Computed values

* monoclinic Fe2PtNi2 intermetallic [#8], -1.5% biaxial strain in the (001) plane: PBEsol mean atomic volume 11.7 Å³ per atom
* orthorhombic Si3Ge2Sn [#44]: GFN1-xTB (tight binding) isotropic shear modulus μ (Hill approximation) 31.64 GPa, Young's modulus (Voigt–Reuss–Hill average) 83.19 GPa, Poisson's ratio from the Hill-averaged bulk and shear moduli 0.315, empirically estimated Vickers hardness 4.778 GPa, vL (polycrystal) 5.429 km/s, transverse elastic wave velocity in the polycrystal 2.824 km/s
* tetragonal YSi2TaO8 [#119]: r2SCAN+D3(BJ)-ATM E_form -3.25 eV atom⁻¹
* orthorhombic lithium copper gallium sulfide (LiCuGa2S4) [#40]: PBE+D3(BJ) (remark: doubtful: it includes the strain energy of another functional's geometry) relative energy vs. I-4 ordering 53.70 meV/atom
* CdFeC2O6 [R-3]: PBEsol+U net magnetic moment μ 0.40 μ_B/atom
* HfZr2GeO8 [P2/m]: rSCAN (remark: doubtful) direction-averaged hole mass mh (harmonic mean) 0.931 mₑ
* monoclinic Mg2SiO4 [#12], at 7.5 GPa: LDA (remark: doubtful: it includes the strain energy of another functional's geometry) H − H(Pnma) 248.5 meV/atom
* zinc blende CdS [#216], at 2 GPa: PBE direction-averaged hole mass mh (harmonic mean) 0.295 mₑ [experiment: CdS (wurtzite, zincblende) at ambient pressure: hole mass = 0.8 m_e (300 K)]
* orthorhombic PtIrGeSi [#31], -2% uniaxial strain along [010]: PBEsol N(E) within ~0.2 eV of EF 0.140 states/eV per atom, E(ε) − E(0) 6.101 meV/atom, σ (uniaxial, tension positive) -6.531 GPa
* rhombohedral indium scandium oxide (InScO3) [#155]: PBE crystal density 5.457 g/cm^3, mean nearest-neighbour (NN) spacing 2.118 angstrom, lattice constant a 5.465 angstrom, lattice parameter c 14.66 angstrom, average of the 6 shortest interatomic distances from the Sc site 2.152 angstrom
* PdCo [P-3m1]: PBE net magnetic moment μ 1.05 μ_B/atom [experiment: PdCo (phase not stated): saturation moment per atom = 1.16 μB]
* LaYAl2O6 [P4/mmm]: r2SCAN+rVV10 (remark: doubtful: it includes the strain energy of another functional's geometry) E_form -3.70 eV atom⁻¹
* Pt3Pd3GeSi2 [P-62m], +3.6% biaxial strain in the (0001) plane: PBEsol N(E) within ~0.2 eV of EF 0.183 states/eV per atom
* YSeH [P-6m2]: PBEsol lattice constant a 3.789 angstrom, lattice parameter c 3.846 angstrom, crystal density 5.865 g/cm^3, mean nearest-neighbour (NN) spacing 2.429 angstrom, minimum first-shell coordination distance d_min of H 2.188 angstrom, longest H–neighbour distance in the first coordination sphere 2.188 angstrom [experiment: a = 3.833 Å]
* In4TeSeS2, two-dimensional structure: PBEsol average electron effective mass 0.20 mₑ
* HfZr3Ti2N6 [Amm2], -1.5% biaxial strain in the (001) plane: PBEsol N(E) within ~0.4 eV of EF 0.348 states/eV per atom, E(ε) − E(0) 10.83 meV/atom, average in-plane stress (tensile positive) -10.69 GPa
* tetragonal holmium manganese selenide (Ho2MnSe4) [#122]: PBE mean atomic volume 27.5 Å³ per atom
* IrPt3Ge2Si2 [Pm]: MACE-MPA-0 (machine-learned potential) K0 183 GPa
* AsCl3 [P212121], -3% uniaxial strain along [001]: r2SCAN+D3(BJ) E(ε) − E(0) 1.704 meV/atom, σ (uniaxial, tension positive) -0.570 GPa
* tetragonal lanthanum rhodium germanide (LaRhGe3) [#107], +2.4% biaxial strain in the (110) plane: SCAN N(E) within ~0.2 eV of EF 0.304 states/eV per atom
* Al2B4N5P [P3m1]: PBE0 computed E_gap 1.70 eV
* InBCO, two-dimensional structure: AM05 (remark: doubtful) ionization potential 7.17 eV
* trigonal Ga8Te2Se5S [#156], -0.5% uniaxial strain along [11-20]: PBE+D3(BJ) mean atomic volume 25.5 Å³ per atom
* rhombohedral BaTiO3 [R3m], -1.5% uniaxial strain along [0001]: PW91 mean atomic volume 13.3 Å³ per atom [experiment: unstrained BaTiO3 (R3m): volume = 12.84 Å³/atom (diffraction)]
* HfSTe, two-dimensional structure, +0.75% biaxial strain in its plane: r2SCAN (remark: doubtful) electron affinity 5.25 eV
* tetragonal cesium calcium vanadium oxide (Cs2CaV4O12) [#123]: PBEsol direction-averaged hole mass mh (harmonic mean) 2.642 mₑ
* molybdenum titanium selenide (MoTiSe4), two-dimensional structure, on the lattice of HfTiSe4: revPBE N(E) within ~0.2 eV of EF 0.624 states/eV per atom, spin polarisation of the electronic states near the Fermi level 3.97 %, largest local spin magnetic moment μ_spin 0.950 μ_B
* FeS, sheet, +1.5% uniaxial strain in its plane, at right angles to a shortest lattice vector: PBEsol electron work function 4.88 eV
* rhombohedral silver tantalum niobium oxide (Ag2TaNbO6) [#146], +1% biaxial strain in the (0001) plane: PBE relative change in the (0001) interplanar spacing -0.950 %
* CsPbIClBr [Pmmm]: PBE E_form -1.35 eV atom⁻¹
* rhombohedral TaHfCN [#160]: WC N(E) within ~0.2 eV of EF 0.291 states/eV per atom, mean magnitude of the group velocity on the Fermi surface 7.872 10⁵ m/s
* WSTe, sheet: PBEsol computed E_gap 1.35 eV